Computed values

| Crystal | Space group | Functional | Remark | Result | measured |
|---|---|---|---|---|---|
| NiSO₄·H₂O | #15 | r²SCAN+rVV10 | the magnetic order is undecided | largest local moment 1.70 μB; magnetic polarization J 0.28 T; magnetic energy difference ΔE = E_other − EFM (lowest-energy other order) -4 meV per magnetic atom | - |
| NaFe4Sb12 | Cm | r²SCAN | - | largest local moment 2.32 μB; magnetic polarization J 0.00 T; Fermi-level spin polarization magnitude 20 %; magnetic energy difference ΔE = E_other − EFM (lowest-energy other order) -43 meV per magnetic atom | NaFe4Sb12 (Im-3): ordered moment 0.25 μB (for Fe) |
| Ni₆Ir | #63 | r²SCAN | the magnetic order is undecided | largest local moment 0.89 μB; magnetic polarization J 0.75 T; Fermi-level spin polarization magnitude 62 %; magnetic energy difference ΔE = E_other − EFM (lowest-energy other order) 4 meV per magnetic atom | - |
| NiFeHTeO₆ | #4 | r²SCAN+U | - | largest local moment 3.97 μB; magnetic energy difference ΔE = E_other − EFM (lowest-energy other order) -62 meV per magnetic atom | - |
| Fe₅ZrO₈ | #160 | r²SCAN | - | largest local moment 3.53 μB; magnetic polarization J 0.90 T; magnetic energy difference ΔE = E_other − EFM (lowest-energy other order) -113 meV per magnetic atom | - |
| Co₅Rh₆Al₅ | #51 | GGA-PBEsol | the magnetic order is undecided | largest local moment 1.88 μB; magnetic polarization J 0.54 T; Fermi-level spin polarization magnitude 43 %; magnetic energy difference ΔE = E_other − EFM (lowest-energy other order) 0.0 meV per magnetic atom | - |
| Mo10O27 | P2/m | r²SCAN+U | - | largest local moment 1.12 μB; magnetic polarization J 0.01 T; Fermi-level spin polarization magnitude 2 %; magnetic energy difference ΔE = E_other − EFM (lowest-energy other order) -119.5 meV per magnetic atom | - |
| Li₆TiSi | #59 | r²SCAN | the magnetic order is undecided | largest local moment 0.11 μB; magnetic polarization J 0.01 T; Fermi-level spin polarization magnitude 1 % | - |
| NiAs₂O₄ | #135 | r²SCAN+U | - | largest local moment 1.70 μB; magnetic polarization J 0.00 T; magnetic energy difference ΔE = E_other − EFM (lowest-energy other order) -7 meV per magnetic atom | - |
| Sc₄ZrV₂Fe₈ | #88 | r²SCAN | - | largest local moment 2.54 μB; magnetic polarization J 0.49 T; Fermi-level spin polarization magnitude 27 % | - |
| Mg₅Cd₂Fe₂S₁₀ | #164 | r²SCAN+rVV10 | - | largest local moment 3.40 μB; magnetic polarization J 0.00 T; magnetic energy difference ΔE = E_other − EFM (lowest-energy other order) -376 meV per magnetic atom | - |
| TiCrSi₂ | #71 | r²SCAN | - | largest local moment 1.67 μB; magnetic polarization J 0.00 T; Fermi-level spin polarization magnitude 0.00 %; magnetic energy difference ΔE = E_other − EFM (lowest-energy other order) -63 meV per magnetic atom | - |